DFT results

orthorhombic iron boride (FeB) (space group #62), -1% (001) biaxial strain by PBEsol -> lattice constant a 5.262 Å, lattice constant b 2.911 Å, lattice constant c 3.991 Å, density 7.241 g/cm³, mean distance to the nearest neighbour 1.942 Å, shortest distance from B to its first shell of neighbours 1.785 Å [measured: FeB (Pnma): a = 5.501, b = 2.948, c = 4.06 Å (powder X-ray diffraction, on the paper's own axes); unstrained FeB (Pnma): density 6.75 g/cm³]
tetragonal intermetallic HfNbNi2 (space group #123), P = 3 GPa by PBEsol -> lattice constant a 3.037 Å, lattice constant c 6.265 Å, density 11.17 g/cm³, mean distance to the nearest neighbour 2.648 Å, shortest distance from Ni to its first shell of neighbours 2.638 Å, longest distance from Ni to its first shell of neighbours 3.201 Å
tetragonal magnesium cadmium telluride (MgCdTe2) (space group #115), -1.6% axial strain in the [001] direction by PBE -> lattice constant a 4.680 Å, lattice constant c 6.428 Å, density 4.623 g/cm³, mean distance to the nearest neighbour 2.826 Å, shortest distance from Te to its first shell of neighbours 2.814 Å, longest distance from Te to its first shell of neighbours 2.864 Å
Hf3Zr2N5 (space group R-3m), -1.5% uniaxial strain along [010] by PBE -> lattice constant a 3.219 Å, lattice constant c 39.70 Å, density 11.12 g/cm³, mean distance to the nearest neighbour 2.257 Å, shortest distance from Hf to its first shell of neighbours 2.238 Å, longest distance from Hf to its first shell of neighbours 2.279 Å
monoclinic barium strontium tin silicide (Ba2Sr2Sn3Si5) (space group #8), -3% (001) biaxial strain by r2SCAN -> lattice constant a 12.72 Å, lattice constant b 4.135 Å, lattice constant c 13.75 Å, density 4.717 g/cm³, mean distance to the nearest neighbour 2.745 Å, shortest distance from Ba to its first shell of neighbours 3.142 Å
Cd2Zn2S3Se (space group P3m1) by PBEsol -> lattice constant a 3.975 Å, lattice constant c 13.27 Å, density 4.855 g/cm³, mean distance to the nearest neighbour 2.407 Å, shortest distance from Zn to its first shell of neighbours 2.316 Å, longest distance from Zn to its first shell of neighbours 2.397 Å
orthorhombic chromium manganese telluride (CrMnTe2) (space group #58), -0.75% (001) biaxial strain by LDA -> lattice constant a 5.857 Å, lattice constant b 6.621 Å, lattice constant c 3.870 Å, density 8.015 g/cm³, mean distance to the nearest neighbour 2.655 Å, shortest distance from Te to its first shell of neighbours 2.654 Å
trigonal potassium lutetium vanadium oxide (K3LuV2O8) (space group #164) by PBE+U -> lattice constant a 5.944 Å, lattice constant c 7.647 Å [measured: a = 5.855, c = 7.578 Å (293 K, diffraction)]
Li8HfO6 (space group R-3), +3.6% biaxial strain in the (0001) plane by PBEsol -> lattice constant a 5.637 Å, lattice constant c 15.01 Å, density 3.980 g/cm³, mean distance to the nearest neighbour 1.976 Å, shortest distance from Li to its first shell of neighbours 1.937 Å, longest distance from Li to its first shell of neighbours 2.645 Å
hexagonal tantalum phosphide (Ta5P6) (space group #193), +1% axial strain in the [11-20] direction by PBE -> lattice constant a 6.052 Å, lattice constant c 11.72 Å, density 9.681 g/cm³, mean distance to the nearest neighbour 2.510 Å, shortest distance from Ta to its first shell of neighbours 2.507 Å, longest distance from Ta to its first shell of neighbours 2.597 Å
hexagonal As6 Co1 Te2 (space group #189) by LDA -> lattice constant a 7.589 Å, lattice constant c 3.659 Å, density 6.948 g/cm³, mean distance to the nearest neighbour 2.614 Å
monoclinic lead zirconium titanium oxide (Pb3Zr2TiO9) (space group #6), +2% (001) biaxial strain by PBEsol -> lattice constant a 4.302 Å, lattice constant b 4.132 Å, lattice constant c 11.94 Å, density 7.793 g/cm³, mean distance to the nearest neighbour 2.056 Å, shortest distance from O to its first shell of neighbours 1.750 Å
orthorhombic zirconium titanium silicide (ZrTiSi2) (space group #26) by r2SCAN -> lattice constant a 3.717 Å, lattice constant b 5.170 Å, lattice constant c 6.796 Å, density 4.966 g/cm³, mean distance to the nearest neighbour 2.539 Å, shortest distance from Ti to its first shell of neighbours 2.661 Å
Cd4ZnSeS4 (space group Cm) by PBEsol -> lattice constant a 13.53 Å, lattice constant b 4.066 Å, lattice constant c 10.03 Å, density 4.993 g/cm³, mean distance to the nearest neighbour 2.453 Å, β of the conventional cell 119.4 °
hexagonal intermetallic Cu3Au3Sn2 (space group #187) by PBEsol -> lattice constant a 6.019 Å, lattice constant c 4.242 Å, density 12.71 g/cm³, mean distance to the nearest neighbour 2.730 Å, shortest distance from Au to its first shell of neighbours 2.717 Å, longest distance from Au to its first shell of neighbours 3.171 Å
MgY4P4O (space group P-43m) by PBEsol -> lattice constant a 5.939 Å, density 4.120 g/cm³, mean distance to the nearest neighbour 2.295 Å